Computed values

Task: estimate the MACE-MPA-0+D3(BJ) (machine-learned potential) result for Ta2O5 (Cmmm).
Answer: atomic volume 14 Å³ per atom
In the lab, Ta2O5 (Pmmm) shows a volume of 12.73 Å³/atom (diffraction).

Task: estimate the GFN1-xTB (tight binding) result for zinc blende SnGe (at 6 GPa).
Answer: atomic volume 26 Å³ per atom